How well do first-principles methods describe gamma-brass Au5Cd8?

Lattice constant a: calculated: GGA-PBE 10.12 Å; r²SCAN 10 Å | measured: 10.03 Å; 9.998 Å (gamma-brass type (D8_2))